DFT results

Mn2GeI6 [C2/m]
functional: DFT-LDA
theoretical band-gap energy: 1.5 eV

monoclinic Sn2H2Cl4 [P21/c]
functional: r²SCAN+rVV10
theoretical band-gap energy: 3.7 eV

tetragonal Mn-Rh-Cu compound MnRh5Cu2 [I4/mmm], +1.6% biaxial strain in the (100) plane
functional: HSE06 hybrid DFT
theoretical band-gap energy: 0.0 eV

monoclinic MgSnSi2O7 [C2]
functional: DFT-LDA
theoretical band-gap energy: 3.5 eV

monoclinic ordered Sn0.5Ge0.5Se [C2/m], -2% uniaxial strain along [0001]
functional: SCAN
theoretical band-gap energy: 0.0 eV

rhombohedral LiBaSr3B3N6 [R-3m]
functional: HSE06 hybrid DFT
theoretical band-gap energy: 3.4 eV

USi3 [Pm-3m]
functional: r²SCAN-L
theoretical band-gap energy: 0.0 eV
expt.: band gap 0 eV (a metal, no gap)

monoclinic Mg4ZnSeTe4 [Cm], +1.5% biaxial strain in the (001) plane
functional: PBEsol+D4
theoretical band-gap energy: 1.8 eV

hexagonal Mg-La-Pd compound MgLaPd [P-62m]
functional: r2SCAN meta-GGA
theoretical band-gap energy: 0.0 eV

CoPtO4 [I41md], no spin
functional: DFT-LDA
theoretical band-gap energy: 0.0 eV

tetragonal Nb-Al compound Nb2Al [I4/mmm]
functional: HSE06 hybrid DFT
theoretical band-gap energy: 0.0 eV
expt.: Nb2Al (P42/mnm): band gap 0 eV (a metal, no gap)

CoNi6Ga [P4/mmm]
functional: HSE06 hybrid DFT
theoretical band-gap energy: 0.0 eV

monoclinic HfSi4C4Sn [Cm], +3% biaxial strain in the (001) plane
functional: DFT (PBEsol)
theoretical band-gap energy: 0.0 eV

trigonal AuGaP2Se6 [P-31c]
functional: DFT-LDA
remark: doubtful: the gap is so narrow that the bands may be crossed or inverted
theoretical band-gap energy: 0.0 eV

Y4BSeS2 [P2/m]
functional: HSE06 hybrid DFT
theoretical band-gap energy: 0.0 eV

monoclinic cobalt titanium telluride CoTi2Te4 [C2/m]
functional: HSE06 hybrid DFT
theoretical band-gap energy: 0.0 eV

MgLaNi2Sn2 [P-3m1]
functional: LAK
theoretical band-gap energy: 0.0 eV

tetragonal Rb2SbSeCl5 [I4mm], +3.38% shear strain between [110] and [001]
functional: mBJ
theoretical band-gap energy: 1.1 eV

tetragonal Ag-Cd compound AgCd5 [I4/mcm]
functional: HSEsol
theoretical band-gap energy: 0.0 eV

hexagonal Gd-Pd-Ga compound GdPdGa [P-62m]
functional: DFT (PBEsol)
theoretical band-gap energy: 0.0 eV

tetragonal V-Fe-Ni compound V2FeNi3 [P4/mmm], on the lattice of Mn2FeNi3
functional: HSE06 hybrid DFT
theoretical band-gap energy: 0.0 eV

tetragonal ordered Mg0.25Cd0.75Te [I-42m], +1.5% biaxial strain in the (110) plane
functional: HSE06 hybrid DFT
theoretical band-gap energy: 1.8 eV

orthorhombic ordered Sn0.1Ge0.1Si0.8 [Imm2], -1% uniaxial strain along [001]
functional: DFT (PBEsol)
remark: doubtful: the gap is so narrow that the bands may be crossed or inverted
theoretical band-gap energy: 0.1 eV

orthorhombic Mn-Pd compound MnPd5 [Amm2], +0.75% uniaxial strain along [100]
functional: DFT (PBEsol)
theoretical band-gap energy: 0.0 eV